{"compound": "CaPb₂TeO₆", "space_group": "Fm3̄m", "method": "PBE", "electron effective mass [m0]": 0.35}
{"compound": "In2Al2As3P", "space_group": "Pmm2", "method": "PBE", "volume [Å^3/atom]": 25.6}
{"compound": "CdSiCS", "space_group": "P3m1", "system": "-1% axial strain in the [0001] direction", "method": "r2SCAN", "hole effective mass (harmonic mean over directions) [m0]": 0.502}
{"compound": "SiO₂", "space_group": "P6₃22", "system": "at p = 4 GPa", "method": "PBE", "lattice constant a [Å]": 4.877, "lattice parameter c [Å]": 8.589, "mass per unit volume [g/cm³]": 2.256, "mean distance to the closest neighbouring atom [Å]": 1.612, "shortest bond length from Si to its first coordination sphere [Å]": 1.603, "longest Si bond length in the first coordination shell [Å]": 1.621, "observed": "SiO2 (hexagonal) at ambient pressure: density 2650 kg/m³ (298 K); SiO2 (β-tridymite (intermediate), P6322) at ambient pressure: a = 5.01 Å"}
{"compound": "GaAs (gallium arsenide)", "space_group": "P6₃/mmc", "method": "RPBE", "formation energy [eV per atom]": -0.01, "observed": "GaAs (F-43m): formation enthalpy -71 kJ/mol (298 K)"}
{"compound": "Mo₂SSe₃", "space_group": "P3m1", "system": "biaxial ε∥ = -1.5%, (0001) plane", "method": "SevenNet-0+D3(BJ) (machine-learned potential)", "volume [Å^3/atom]": 19.0}
{"compound": "C49 ZrSi₂", "method": "PET-OMat-S (machine-learned potential)", "volume [Å^3/atom]": 16.8, "observed": "volume 16.79 Å³/atom (diffraction)"}
{"compound": "Ba₄ZrO₆ (barium zirconium oxide)", "space_group": "R3̄c", "method": "PBEsol", "formation energy [eV per atom]": -2.92}
{"compound": "monoclinic HfO2", "space_group": "P21/c", "system": "+1.5% biaxial strain in the (001) plane", "method": "HSE06@PBE", "computed direct gap Eg,dir [eV]": 5.862, "observed": "unstrained HfO2 (monoclinic, P21/c): smallest direct gap 5.61 eV (powder, 300 K, diffuse reflectance)"}
{"compound": "SnPtS₂Se₂", "space_group": "P3m1", "system": "+1.2% axial strain in the [11̄00] direction", "method": "MACE-MPA-0+D3(BJ) (machine-learned potential)", "volume [Å^3/atom]": 22.3}
{"compound": "Mo₂CoNiSi₂ (molybdenum cobalt nickel silicide)", "space_group": "R3̄m", "method": "MACE-MPA-0 (machine-learned potential)", "remark": "doubtful: it relaxed to a cell whose proportions differ from the given one's by over 8%", "formation energy [eV per atom]": 0.12}
{"compound": "Li₂AgTaO₄ (lithium silver tantalum oxide)", "space_group": "P6̄m2", "method": "PBEsol", "density of states within about 0.2 eV of the Fermi energy [states/eV per atom]": 0.187}
{"compound": "intermetallic W₅Ta", "space_group": "Cmmm", "method": "MACE-MPA-0 (machine-learned potential)", "formation energy [eV per atom]": -0.04}
{"compound": "intermetallic LaY", "space_group": "P6̄m2", "system": "at p = 4 GPa", "method": "PBEsol", "volume [Å^3/atom]": 30.0}
{"compound": "BiSbSe3", "space_group": "Immm", "method": "MACE-MPA-0 (machine-learned potential)", "volume [Å^3/atom]": 27.7}
{"compound": "Cd₂SeTe", "space_group": "R3̄m", "method": "PBE", "volume [Å^3/atom]": 26.0}
{"compound": "Li2Co3TaO8", "space_group": "R-3m", "system": "+2% uniaxial strain along [0001]", "method": "PET-MAD-S 1.6 (machine-learned potential)", "strain energy per atom [meV atom⁻¹]": 2.748, "uniaxial stress (tension positive) [GPa]": 4.535}
{"compound": "2H-SnS2", "space_group": "P-3m1", "system": "-1.6% biaxial strain in the (0001) plane", "method": "PBE+D3(BJ)", "lowest optical-branch frequency at the BZ center (negative for an imaginary mode) [cm^-1]": 206.2, "average ε∞": 7.877, "observed": "unstrained SnS2 (P-3m1): electronic permittivity 7.6 (in the basal plane, infrared reflectivity)"}
{"compound": "HfZrSi₂ (hafnium zirconium silicide)", "space_group": "Pmm2", "method": "AM05", "density of states within about 0.4 eV of the Fermi energy [states/eV per atom]": 0.403}
{"compound": "HfGeTe4", "space_group": "Cmc21", "system": "-0.75% biaxial strain in the (010) plane", "method": "PBE+D3(BJ)", "computed direct gap Eg,dir [eV]": 0.219}
{"compound": "SrBi₂Cr₂O₇ (strontium bismuth chromium oxide)", "space_group": "C2", "method": "r2SCAN", "net magnetization [Bohr magnetons per atom]": 0.00}
{"compound": "4H-Ge", "system": "biaxial ε∥ = -2%, (0001) plane", "method": "PBE", "computed VBM–CBM gap [eV]": 0.00}
{"compound": "PbB₂GeO₆", "space_group": "R3̄", "method": "SevenNet-0 (machine-learned potential)", "G_VRH [GPa]": 49.21, "isotropic Young's modulus in the Voigt–Reuss–Hill (VRH) scheme [GPa]": 129.3, "elastic modulus C11 [GPa]": 253.0, "elastic modulus C12 [GPa]": 85.70, "elastic modulus C13 [GPa]": 82.56, "elastic modulus C33 [GPa]": 116.7}
{"compound": "TaWMo2S8", "space_group": "Pmm2", "system": "+0.8% uniaxial strain along [001]", "method": "GFN1-xTB (tight binding)", "volume [Å^3/atom]": 17.2}
{"compound": "Cs₃NbO₈ (cesium niobium oxide)", "space_group": "I4̄2m", "method": "HSE06@PBE", "computed VBM–CBM gap [eV]": 5.10}
{"compound": "Zn₂STe", "space_group": "R3m", "method": "PBE+D3", "remark": "doubtful: the gap is so narrow that the bands may be inverted", "hole effective mass (harmonic mean over directions) [m0]": 0.187}
{"compound": "Sn₂GeSiO₈", "space_group": "Pm", "system": "biaxial ε∥ = +1%, (001) plane", "method": "PBE", "computed direct gap Eg,dir [eV]": 1.065}
{"compound": "intermetallic IrRh₂Al", "space_group": "P4/mmm", "method": "LDA", "remark": "doubtful", "density of states within about 0.2 eV of the Fermi energy [states/eV per atom]": 0.979}
{"compound": "KLaZr₂O₆ (potassium lanthanum zirconium oxide)", "space_group": "I4̄2m", "system": "biaxial ε∥ = -3.6%, (001) plane", "method": "r2SCAN", "volume [Å^3/atom]": 13.3}
{"compound": "NaCrN₂ (sodium chromium nitride)", "space_group": "I4̄2d", "system": "biaxial ε∥ = -0.8%, (001) plane", "method": "PBE", "net magnetization [Bohr magnetons per atom]": 0.24}
{"compound": "SnSi₄ (tin silicide)", "space_group": "Cm", "method": "HSE06@PBE", "computed direct gap Eg,dir [eV]": 1.048}
{"compound": "Sb₂STe₂", "space_group": "R3m", "system": "biaxial ε∥ = +0.75%, (0001) plane", "method": "HSE06@PBE", "computed VBM–CBM gap [eV]": 0.58}